## trigonal ScHf<sub>3</sub>C<sub>2</sub>S<sub>2</sub> (#156)
DFT (PBEsol) results
theoretical band gap: 0.0 eV

## trigonal VHf<sub>3</sub>S<sub>4</sub>Te<sub>4</sub> (#156), shear strain of +1.2% between the [11-20] and [0001] directions
PBEsol+DMFT results
theoretical band gap: 0.0 eV

## hexagonal PtNi<sub>3</sub>SiGe (#187), fixed CoNi<sub>3</sub>SiGe cell
DFT (r2SCAN) results
theoretical band gap: 0.0 eV

## trigonal Mg<sub>3</sub>HgZn<sub>4</sub>Se<sub>8</sub> (#156), -2% equibiaxial strain in (0001)
hybrid DFT (HSE06) results
theoretical band gap: 1.5 eV

## orthorhombic NaC (#71)
GW (G0W0@HSE06) results
theoretical band gap: 6.4 eV

## rhombohedral Ga<sub>2</sub>SSe<sub>2</sub> (#160)
rVV10 results
theoretical band gap: 0.0 eV

## SnNbMo2S8 (P-6m2)
GFN1-xTB (tight binding) results
theoretical band gap: 0.0 eV

## rhombohedral MgScAlHfO<sub>6</sub> (#146), fixed MgAlGaHfO<sub>6</sub> cell
EV93 results
theoretical band gap: 5.0 eV

## C2H8ClN5O (P-1), -4.5% uniaxial strain along [001]
SCAN0 results
theoretical band gap: 6.8 eV

## orthorhombic TaW<sub>3</sub>Ir<sub>2</sub> (#65), fixed TaW<sub>3</sub>Cu<sub>2</sub> cell
DFT (LDA) results
theoretical band gap: 0.0 eV

## orthorhombic CO<sub>2</sub> (#60)
DD-RSH-CAM results
theoretical band gap: 12.4 eV

## Ir2PtNi (Pmm2)
DFT (r2SCAN) results
theoretical band gap: 0.0 eV

## fluorite-type PtSn2 (Fm-3m), -0.75% biaxial strain in the (111) plane
LDA+SOC results
theoretical band gap: 0.0 eV

## trigonal LuAgMo<sub>2</sub>O<sub>8</sub> (#164), at p = 15 GPa
hybrid DFT (HSE06) results
theoretical band gap: 4.2 eV
observed: LuAgMo2O8 (scheelite-type, I41/a) at ambient pressure: band gap 3.08 eV

## Tl2MnSnTe4 (I-42m), -2% biaxial strain in the (001) plane
evGW0@r2SCAN results
theoretical band gap: 1.0 eV

## CsTlAu2I4 (I222), on the lattice of RbTlAu2I4
DFT (LDA) results
theoretical band gap: 1.5 eV

## tetragonal MgSb<sub>2</sub>O<sub>6</sub> (#113), fixed MgBi<sub>2</sub>O<sub>6</sub> cell
B1WC results
theoretical band gap: 1.1 eV
observed: unstrained MgSb2O6 (P42/mnm): optical gap 4.05 eV (the middle of three measurements from 3.86 to 4.3 eV, at an unstated temperature)

## monoclinic ZnAuAg<sub>3</sub> (#8), Cm-ordered, unlike-pair fraction 100%
hybrid DFT (HSE06) results
theoretical band gap: 0.0 eV

## orthorhombic Cd<sub>3</sub>HgTe<sub>4</sub> (#25)
mBJ results
theoretical band gap: 1.2 eV
observed: Cd0.75Hg0.25Te (alloy, F-43m): optical gap 1.15 eV (film, electrodeposited as x = 0.72, annealed at 300 C with Hg loss, optical absorption)

## InAlSbAs (Pmm2)
HSE06@PBE results
theoretical band gap: 0.7 eV

## trigonal Sb<sub>2</sub>CuTe<sub>4</sub> (#156), fixed Sb<sub>2</sub>AgTe<sub>4</sub> cell
DFT (r2SCAN) results
theoretical band gap: 0.0 eV

## trigonal HfTi<sub>3</sub>Si<sub>2</sub>C<sub>6</sub> (#156), +2.4% [11-20] uniaxial strain, lateral dimensions fixed
hybrid DFT (HSE06) results
theoretical band gap: 1.5 eV

## monoclinic C<sub>14</sub>H<sub>20</sub>CuF<sub>12</sub>N<sub>2</sub>O<sub>2</sub> (#13)
DFT (LDA) results
theoretical band gap: 1.2 eV

## chalcopyrite ZnGeAs<sub>2</sub>, +2% equibiaxial strain in (100)
AM05 results
theoretical band gap: 0.0 eV
observed: unstrained ZnGeAs2 (I-42d): band gap 1.15 eV

## WSSe (P-6m2), -1% biaxial strain in the (0001) plane
GLLB-SC results
theoretical band gap: 1.4 eV
observed: WSSe (P3m1): optical gap 1.9 eV (film, 1 layer, 0 K, photoluminescence)

## Mn4GaAl3 (Pmmm), spins ferromagnetic
WC results
theoretical band gap: 0.0 eV

## CrSe<sub>2</sub>, isolated sheet
hybrid DFT (HSE06) results
remark: not the ground state
theoretical band gap: 0.0 eV

## hexagonal Ni<sub>2</sub>Si (#194), fixed Pd<sub>2</sub>Si cell
DFT (PBEsol) results
theoretical band gap: 0.0 eV
observed: unstrained Ni2Si (Pnma): band gap 0 eV (metallic, no gap)

## VNi (Pm-3m)
r2SCAN+rVV10 results
theoretical band gap: 0.0 eV

## hexagonal Hf<sub>3</sub>Zr<sub>3</sub>NiSb<sub>2</sub> (#189)
hybrid DFT (HSE06) results
theoretical band gap: 0.0 eV

## α-AlH<sub>3</sub>, at p = 15 GPa
HSE06@PBE results
theoretical band gap: 3.9 eV
observed: AlH3 (R-3c) at ambient pressure: optical gap 3.72 eV (powder, UV-vis diffuse reflectance absorption edge)

## monoclinic Pt<sub>3</sub>TiTeSe<sub>7</sub> (#8), +1.6% equibiaxial strain in (001), other strain components zero
BEEF-vdW results
remark: doubtful: it relaxed to a cell whose proportions differ from the given one's by over 8%
theoretical band gap: 0.0 eV